First-principles data

ZrSn3S8 [R-3m] was studied in PBE, where its volume equals 24.5 Å³ per atom. Ag3Sb [Pmm2] was studied in r²SCAN, where its volume equals 19.7 Å³ per atom. In the lab, it shows a volume of 18.93 Å³/atom (diffraction). TiCrC2 [R-3m] (+1.6% biaxial strain in the (11-20) plane) was studied in SevenNet-l3i5 (machine-learned potential), where its volume equals 9.4 Å³ per atom. Al2PSb [R3m] was studied in LDA, where its volume equals 24.3 Å³ per atom. Na2RuO3 [C2/m] was studied in MACE-MPA-0 (machine-learned potential), where its volume equals 11.7 Å³ per atom. Experiment gives Na2RuO3 (C2/c) a volume of 11.30 Å³/atom (diffraction). Bi2S3 [R-3m] was studied in PBE+D3(BJ), where its volume equals 25.5 Å³ per atom. Experimentally, Bi2S3 (Pnma) has a volume of 25.36 Å³/atom (diffraction). La2YLuO6 [Pm] (-0.8% biaxial strain in the (100) plane) was studied in PBE, where its volume equals 14.9 Å³ per atom. AgAl5Se8 [F-43m] (-1.5% biaxial strain in the (001) plane) was studied in PBE, where its volume equals 22.3 Å³ per atom. Within LDA, CdCl2-type NiCl2 (at 4.5 GPa) is found to have a volume of 16.4 Å³ per atom. In experiments on NiCl2 (R-3m) at ambient pressure, the volume is 20.31 Å³/atom (diffraction). Within r²SCAN, PbPdO2 [Imma] is found to have a volume of 15.2 Å³ per atom. When it is measured, the volume is 15.05 Å³/atom (diffraction). Pt3NiSi4 [Pm] (+3% biaxial strain in the (001) plane) was studied in PET-OMat-S (machine-learned potential), where its volume equals 15.0 Å³ per atom. Within r²SCAN+rVV10, SnMgO2 [P21/m] is found to have a volume of 15.7 Å³ per atom. Sn5SeTe4 [I4/mmm] was studied in PBEsol, where its volume equals 30.2 Å³ per atom. BaPbO2 [R-3m] was studied in PBE+D3(BJ), where its volume equals 25.3 Å³ per atom. Cr2Fe2C [P4/mmm] was studied in PET-OMat-S (machine-learned potential), where its volume equals 10.3 Å³ per atom. Within r²SCAN, CsAsBr4 [Cmmm] is found to have a volume of 40.7 Å³ per atom. Within PBEsol, CaO2 [I4/mmm] is found to have a volume of 11.9 Å³ per atom. InAl3P4 [R3m] was studied in CHGNet 0.3.0 (machine-learned potential), where its volume equals 22.0 Å³ per atom. alpha-rhombohedral B (-1.5% uniaxial strain along [1-100]) was studied in PBEsol, where its volume equals 7.1 Å³ per atom. In experiments on unstrained B (R-3m), the volume is 7.32 Å³/atom (diffraction). Al4Se3S [P3m1] was studied in PET-OMAD-S+D3(BJ) (machine-learned potential), where its volume equals 22.6 Å³ per atom. IrPt [R-3m] (+3% biaxial strain in the (10-10) plane) was studied in r²SCAN+rVV10, where its volume equals 15.2 Å³ per atom. GeBi4Te7 [P-3m1] was studied in rVV10, where its volume equals 34.8 Å³ per atom. Within SevenNet-0 (machine-learned potential), WMoO5 [Amm2] (+2.4% biaxial strain in the (001) plane) is found to have a volume of 14.7 Å³ per atom. Within PBE, SnSe2 [P42/mnm] is found to have a volume of 29.6 Å³ per atom. As measured, SnSe2 (P-3m1) has a volume of 25.73 Å³/atom (diffraction). corundum-type Ti2O3 [R-3c] was studied in CHGNet 0.3.0 (machine-learned potential), where its volume equals 10.6 Å³ per atom. Experiment gives it a volume of 10.53 Å³/atom (diffraction). Within PBEsol, Zn8S3Se5 [R3m] is found to have a volume of 21.2 Å³ per atom. Within PET-OMat-S (machine-learned potential), AlB2-type ZrB2 is found to have a volume of 10.3 Å³ per atom. Measurements on ZrB2 (P6/mmm) find a volume of 10.18 Å³/atom (diffraction). Hg2O [Pn-3m] (at 0.5 GPa) was studied in r²SCAN, where its volume equals 23.1 Å³ per atom. Within PBE, TiWC [P3m1] is found to have a volume of 12.6 Å³ per atom. beta-tridymite SiO2 (-2% uniaxial strain along [1-100]) was studied in Tersoff (force field), where its volume equals 18.1 Å³ per atom. Experimentally, unstrained SiO2 (P63/mmc) has a volume of 15.23 Å³/atom (diffraction). body-centered cubic Ag was studied in PW91, where its volume equals 17.8 Å³ per atom. Measurements on Ag (Fm-3m) find a volume of 16.87 Å³/atom (diffraction). Within r²SCAN, cubic La2O3 [Ia-3] (+1.6% biaxial strain in the (111) plane) is found to have a volume of 18.7 Å³ per atom. In the lab, unstrained La2O3 (Ia-3) shows a volume of 18.62 Å³/atom (diffraction).